ErNiGe2 (Immm): theory against experiment

Volume
- calculated, DFT-r2SCAN: 17.11 Å³/atom
- calculated, DFT-PBE: 17.5 Å³/atom
- experiment: 17.06 Å³/atom (293 K, diffraction)